DFT results

Formula, Space group, System, Method, Remark, Result, expt.
LaTaN2O, Fmm2, -, B3PW91, -, calculated lowest direct bandgap 2.946 eV, "LaTaN2O (alloy, Imma): band gap = 2.0 eV (optical measurement)"
Al3NPAs, P3m1, +2% uniaxial strain along [1-100], PBEsol, -, lowest q = 0 optical phonon frequency ν_opt (minus sign if imaginary) 47.24 cm^-1, -
HgPb2I3Cl, Cm, -, HISS, -, atomic volume 51.5 Å³ per atom, -
Ta3Pb, P4/mmm, -, GAM, without LO-TO splitting, ω_max(Γ) 188 cm^-1, -
MgCdZnS3, R3m, -1% uniaxial strain along [11-20], PBEsol, without LO-TO splitting, ω_max(Γ) 361 cm^-1, -
Sn2Ge4SiC, Fmm2, -, SevenNet-l3i5 (machine-learned potential), -, ΔEf 0.35 eV per atom, -
LiRbNa2S2, P4mm, -, MS2, -, ΔEf -1.07 eV per atom, -
Nb3Se2Te4, P3m1, at 1 GPa, BEEF-vdW, -, atomic volume 26.3 Å³ per atom, -
YScIn2N4, P4mm, -, r²SCAN, -, ΔEf -0.97 eV per atom, -
trizinc dinitride, C2/m, -, r²SCAN, without LO-TO splitting, ω_max(Γ) 596 cm^-1, -
Nb2MoRu, P4/mmm, -, r²SCAN, -, elastic Debye temperature θD 433.0 K, -
CsInBr2, R-3m, +0.75% biaxial strain in the (0001) plane, CHGNet 0.3.0 (machine-learned potential), -, energy difference ΔE with respect to the unstrained lattice 0.097 meV atom⁻¹; mean in-plane stress σ∥ (positive = tensile) 0.042 GPa, -
Sc5Co4Ni, P4/mmm, "+2.4% uniaxial strain along [100], other dimensions held", HISS, -, DOS near EF (about ±0.2 eV) 0.320 states/eV per atom; degree of spin polarisation around EF 17.96 %; largest local magnetic moment (spin contribution) 1.593 μB, -
BaSrIn2O6, Fm-3m, -, SOGGA, doubtful: the cell and its end members may not have kept one structure, formation energy referenced to the Pm-3m phases of BaInO3 and SrInO3 2.373 meV atom⁻¹, -
LaO2, C2/m, -, BEEF-vdW, -, calculated lowest direct bandgap 3.501 eV, -
PbSi3C3Sn, Pm, -, r2SCAN+rVV10, -, atomic volume 15.8 Å³ per atom, -
Rb2TeS2, Cmc2_1, +2% biaxial strain in the (001) plane, HSE06, -, calculated lowest direct bandgap 1.973 eV, -
Ti2CuAl, P4/mmm, -, r²SCAN, without LO-TO splitting, ω_max(Γ) 368 cm^-1, -
LaRu2In2C, P4/mmm, -, r²SCAN, -, calculated density 8.781 g/cm³; mean nearest-neighbor separation 2.471 angstrom; length of lattice vector a 4.195 angstrom; c-axis length 6.262 angstrom; mean distance between the indium site and the 5 closest atoms 2.733 angstrom, -
MgYPdAg, F-43m, -, OFR2, -, DOS near EF (about ±0.2 eV) 0.633 states/eV per atom; mean Fermi speed 6.045 10⁵ m/s, -
GaPTe2, R-3m, -, AM05, -, atomic volume 23.7 Å³ per atom, -
Ca2AlTaO6, Fm-3m, -, HSE06, -, calculated VBM–CBM gap 5.17 eV, -
Co3Ni5, P2/m, -, PBEsol, -, ΔEf 0.00 eV per atom, -
copper(II) metavanadate, P-1, -0.5% uniaxial strain along [001], HSE06, -, maximum distance from V to its first-shell neighbors 1.970 angstrom; avg. transverse strain εT 0.020 %, -
YNiGe, P6_3/mmc, -, PBEsol, -, lowest q = 0 optical phonon frequency ν_opt (minus sign if imaginary) 66.23 cm^-1, -
zirconium orthogermanate, Cmmm, -0.75% uniaxial strain along [100], r²SCAN, -, calculated lowest direct bandgap 1.975 eV, -
MgSc2ZrO, P4/mmm, -, HSE06, -, atomic volume 17.9 Å³ per atom, -
Cs2KCdF6, C2/m, -, r²SCAN, doubtful, lowest q = 0 optical phonon frequency ν_opt (minus sign if imaginary) 31.55 cm^-1, -
Ba2HgO2Cl2, C2/m, -, LDA, -, elastic Debye temperature θD 205.1 K, -
MgRhGa, P-62m, -, HSE06, -, DOS near EF (about ±0.2 eV) 0.301 states/eV per atom, -
Ga3VO7, R3m, +2% biaxial strain in the (11-20) plane, r2SCAN+rVV10, -, energy difference ΔE with respect to the unstrained lattice 6.919 meV atom⁻¹; mean in-plane stress σ∥ (positive = tensile) 4.734 GPa, -
H4SnP2F2, C2/m, -1% biaxial strain in the (001) plane, rVV10, -, lowest q = 0 optical phonon frequency ν_opt (minus sign if imaginary) 42.40 cm^-1, -